Computed values

At the rVV10 level, C6H6IP in P21/m (at 1 GPa) shows a volume of 12 Å³ per atom.

According to HSE06, AlYZn2 in Fm-3m has a theoretical band gap of 0.0 eV.

According to PBEsol, ErAsO4 in I41/a (remark: doubtful: the run may have ended in a false, metastable or unconverged electronic or spin state) has a formation energy of -2.3 eV per atom.

According to r²SCAN, LiBSe2 in I-42d (-0.5% uniaxial strain along [001]) has a theoretical smallest direct gap of 2.382 eV.

At the r²SCAN level, BaPdPt2O6 in Cmmm (on the lattice of SrPdPt2O6) (remark: doubtful: two programs disagree under PBEsol) shows a bulk modulus of 226 GPa.

At the SevenNet-0 (machine-learned potential) level, ZnWV in P3m1 ((112̄0)-plane biaxial strain: +1%) shows a volume of 15 Å³ per atom.

At the PBEsol level, Mg8SSe7 in P3m1 (-4.5% biaxial strain in the (0001) plane) shows a volume of 24 Å³ per atom.

According to r²SCAN, InCuPd₄ in C2/m has a density of states within about 0.2 eV of the Fermi level of 0.392 states/eV per atom.

At the r²SCAN level, PdCd2 in C2/m shows a density of states within about 0.2 eV of the Fermi level of 0.343 states/eV per atom.

In the lab, unstrained Nb5Se4 (I4/m) shows a Debye temperature of 298 K (polycrystal, calorimetric, low-temperature heat capacity). At the PBEsol level, Nb5Se4 in I4/m (on the lattice of Hf5Se4) shows an elastic constant C33 of 137.9 GPa, an elastic constant C44 of 56.62 GPa, a Poisson's ratio (Hill average) of 0.192, a longitudinal speed of sound in a polycrystal of 4.206 km/s, a transverse speed of sound in a polycrystal of 2.598 km/s and an elastic Debye temperature of 311.5 K.

At the HSE06 level, Ga₂Zn₂N₂SO in Pm shows a mean electron effective mass of 0.19 electron masses.

At the HISS level, Fe2Te3O12 in P21/c (remark: not the ground state; doubtful) shows a hole mass (harmonic mean over directions) of 2.092 m_e.

According to HSE06, SrCa3Ir2Ag2N2 in Fmmm has a theoretical band gap of 0.0 eV.

According to HSE06, AlGa₂B₂As₅ in Cm ((010)-plane biaxial strain: +1%) has a theoretical band gap of 1.1 eV.

According to PET-OMat-S (machine-learned potential), Ba2CN2H2 in P-3m1 has an elastic constant C11 of 58.64 GPa, an elastic constant C12 of 25.30 GPa, an elastic constant C13 of 28.60 GPa, an elastic constant C33 of 58.53 GPa and an elastic constant C44 of -35.21 GPa.

At the HSE06 level, InZnRh₄Sc₂ in R3̄m shows a volume of 16 Å³ per atom.

According to MACE-MPA-0 (machine-learned potential), FeBa₄ in Pm3̄m (remark: without LO-TO splitting) has a highest zone-center phonon frequency of 80 cm⁻¹.

According to PBEsol, CsFe2P2 in I4/mmm has an elastic constant C33 of 72.77 GPa, an elastic constant C44 of 28.20 GPa, a Poisson's ratio (Hill average) of 0.233, a longitudinal speed of sound in a polycrystal of 4.601 km/s, a transverse speed of sound in a polycrystal of 2.715 km/s and an elastic Debye temperature of 331.7 K.

According to r2SCAN+D3(BJ), TaHf₂Te₆ in C2/m has a volume of 30 Å³ per atom.

According to PBEsol, TiSc₂N₃ in Cmmm has a formation energy of -2.0 eV per atom.

At the MACE-MPA-0+D3(BJ) (machine-learned potential) level, NbTlNa₂O₄ in I4̄2m shows a formation energy of -2.1 eV per atom.

At the r²SCAN level, FeRhSr₂Si₂ in P4̄m2 shows a volume of 24 Å³ per atom.

At the HSE06 level, CeNiSi in P63/mmc shows a theoretical band gap of 0.2 eV.

At the B3LYP level, ordered In₀.₈₇₅Ga₀.₁₂₅P₀.₂₅As₀.₇₅ in Pmm2 ((001) in-plane biaxial strain of +2%, no out-of-plane cell relaxation) shows a theoretical smallest direct gap of 0.525 eV.